{"formula": "tetragonal AgPb3", "sg": "I4/mmm", "xc": "EAM (force field)", "mean atomic volume [Å3/atom]": 26.8}
{"formula": "monoclinic HCrO2", "sg": "Pm", "case": "uniaxially strained by -1.2% along [001]", "xc": "SevenNet-l3i5 (machine-learned potential)", "mean atomic volume [Å3/atom]": 9.1, "experiment": "unstrained HCrO2 (Pmn21): volume = 7.70 Å³/atom (diffraction)"}
{"formula": "rhombohedral InGaCdO4", "sg": "R3m", "xc": "DFT (PBE)", "mean atomic volume [Å3/atom]": 13.2}
{"formula": "Ta2Nb2TiN5", "sg": "C2/m", "xc": "DFT (PBEsol)", "mean atomic volume [Å3/atom]": 10.3}